{"compound": "CuRuTi2", "space_group": "#123", "method": "SevenNet-0 (machine-learned potential)", "energy of formation [eV/atom]": -0.43}
{"compound": "Sc3CaBa4Sb4", "space_group": "#121", "method": "vdW-DF3-opt1", "energy of formation [eV/atom]": -0.82}
{"compound": "ZrWIr6", "space_group": "P-6m2", "method": "DFT-PBEsol", "energy of formation [eV/atom]": -0.55}
{"compound": "LuSrBaAsO6", "space_group": "#216", "method": "DFT-HSE06", "energy of formation [eV/atom]": -2.70}
{"compound": "HgCdSeS", "space_group": "#9", "method": "DFT-r2SCAN", "energy of formation [eV/atom]": -0.51}
{"compound": "Al2ZnLaSi", "space_group": "#107", "method": "DFT (LDA)", "remark": "doubtful: it includes the strain energy of another functional's geometry", "energy of formation [eV/atom]": -0.47}
{"compound": "Sn2Mn2InLi", "space_group": "#74", "method": "MACE-MPA-0 (machine-learned potential)", "energy of formation [eV/atom]": 0.03}
{"compound": "MnCaSe2", "space_group": "R-3m", "method": "DFT (LDA)", "remark": "not the ground state", "energy of formation [eV/atom]": -1.16}
{"compound": "RhAl", "space_group": "#141", "method": "RPA@r2SCAN", "energy of formation [eV/atom]": -0.72, "experimental value": "RhAl (Pm-3m): formation enthalpy = -212.7 kJ/mol, or -1.102 eV/atom (powder, direct synthesis calorimetry)"}
{"compound": "Al5Ni2Ru3", "space_group": "#123", "method": "DFT-HSE06", "energy of formation [eV/atom]": -0.82}
{"compound": "In4S3SeTe2", "space_group": "#160", "method": "rVV10", "energy of formation [eV/atom]": -0.43}
{"compound": "CuNaS", "space_group": "#194", "method": "DFT-PBEsol", "energy of formation [eV/atom]": -0.67}
{"compound": "InGeSbI6", "space_group": "#149", "method": "r2SCAN+SOC", "energy of formation [eV/atom]": -0.51}
{"compound": "CuGaC4P4", "space_group": "P-43m", "method": "GAM", "remark": "doubtful: it includes the strain energy of another functional's geometry", "energy of formation [eV/atom]": 1.07}
{"compound": "AgCu2", "space_group": "#227", "method": "PET-OMat-S (machine-learned potential)", "energy of formation [eV/atom]": 0.06}
{"compound": "GaCsSe2", "space_group": "#15", "method": "r2SCAN+D3(BJ)-ATM", "remark": "doubtful: it includes the strain energy of another functional's geometry", "energy of formation [eV/atom]": -1.16}
{"compound": "Bi2InTlS4", "space_group": "#166", "system": "1 + 1 superlattice", "method": "DFT-HSE06", "energy of formation [eV/atom]": -0.38}
{"compound": "TiWSeTe3", "space_group": "P3m1", "method": "DFT-r2SCAN", "remark": "doubtful: it includes the strain energy of another functional's geometry", "energy of formation [eV/atom]": -0.47}
{"compound": "Sn2AgPd2", "space_group": "#156", "method": "PET-OMat-S (machine-learned potential)", "energy of formation [eV/atom]": -0.37}
{"compound": "Al2Cd4PNO4", "space_group": "#8", "method": "DFT-r2SCAN", "energy of formation [eV/atom]": -1.32}
{"compound": "Al3Co2Ag", "space_group": "#123", "method": "WC", "energy of formation [eV/atom]": -0.43}
{"compound": "Pt3NiTa6", "space_group": "#38", "method": "DFT-PBEsol", "remark": "doubtful: it relaxed to a cell whose proportions differ from the given one's by over 8%", "energy of formation [eV/atom]": -0.41}
{"compound": "Mo2ZrN", "space_group": "#129", "method": "DFT-HSE06", "remark": "doubtful: it includes the strain energy of another functional's geometry", "energy of formation [eV/atom]": -0.90}
{"compound": "AlPS4", "space_group": "#82", "method": "r2SCAN+D3(BJ)", "energy of formation [eV/atom]": -0.76}